First-principles data

LDA run on Hf₂N₄RuTi (space group Pmmm), at 4 GPa finished: computed band gap = 0.00 eV
GW (G0W0@PBE) run on Y2GaAlN4 (space group P3m1), at 3 GPa finished: computed band gap = 2.02 eV
LDA run on hcp Ru, -3.6% biaxial strain in the (11-20) plane, other dimensions held finished: computed band gap = 0.00 eV; vs expt.: unstrained Ru (P63/mmc): band gap = 0 eV (a metal, no gap)
HSE06 run on MgS₂Se₂Zn₃ (space group P3m1) finished: computed band gap = 2.56 eV
r2SCAN run on B2 RuAl (space group Pm-3m), at 12 GPa finished: computed band gap = 0.00 eV; vs expt.: RuAl (Pm-3m) at ambient pressure: band gap = 0 eV (metallic, no gap)
HSEsol run on ScAlP2 (space group P3m1), at 4 GPa finished: computed band gap = 2.40 eV
HSEsol run on BiC₂Nb (space group P6₃mc) finished: computed band gap = 0.83 eV
LDA run on ordered Sc₀.₈In₀.₂N (space group R-3m) finished: computed band gap = 0.31 eV
HSE06@PBE run on LiMgF3 (space group Pm-3m) finished: computed band gap = 5.63 eV
PBE run on CNNb₂ (space group Pmm2), +2% biaxial strain in the (100) plane finished: computed band gap = 0.00 eV
r2SCAN run on Bi5Sb3 (space group R3m), at 4.5 GPa finished: computed band gap = 0.00 eV
rSCAN run on LaNbO4 (space group P-4m2) finished: computed band gap = 1.73 eV; vs expt.: LaNbO4 (monoclinic fergusonite, C2/c): band gap = 4.35 eV (powder, UV-vis diffuse reflectance)
HSE06@PBE run on Sn3S4Se2 (space group Cm), -0.75% biaxial strain in the (001) plane finished: computed band gap = 1.54 eV
HSE06 run on 4H-SZn (space group P6₃mc) finished: computed band gap = 3.28 eV; vs expt.: band gap = 3.85 eV (4H)
HSE06@PBE run on ClNa₃O (space group Pm-3m) finished: computed band gap = 3.56 eV
PBE+D3(BJ)+SOC run on InSe, two-dimensional (2D) nanosheet, +1.5% biaxial strain in its plane finished: computed band gap = 1.10 eV
HSE06@PBE run on Hf₃S₅Se (space group P3m1) finished: computed band gap = 1.26 eV; vs expt.: Hf3S5Se (alloy, P-3m1): band gap = 1.73 eV (300 K, optical absorption edge)
HSE06+D3(BJ) run on HgSe₂Te₂Zn₃ (space group P3m1), -3% biaxial strain in the (0001) plane finished: computed band gap = 0.21 eV
PBE0@PBE run on BiSbSeTe2 (space group R3m), +2.4% biaxial strain in the (0001) plane (remark: doubtful: the step to a band edge, which was taken from another method's bands, may not hold here) finished: computed band gap = 0.29 eV
PBE run on rhombohedral GeTe finished: computed band gap = 0.56 eV; vs expt.: optical gap = 0.5 eV
PBE run on Zr4CdAlC2 (space group P-6m2), -1.5% biaxial strain in the (0001) plane finished: computed band gap = 0.00 eV
GW (G0W0@LDA) run on 1T-HfS₂, +1.6% biaxial strain in the (0001) plane, other dimensions held finished: computed band gap = 2.03 eV; vs expt.: unstrained HfS2 (P-3m1): band gap = 1.96 eV
PBE run on S₅TaV (space group I4mm) finished: computed band gap = 0.00 eV
revPBE+D3(BJ) run on K₄O₅Te (space group P-1) finished: computed band gap = 2.09 eV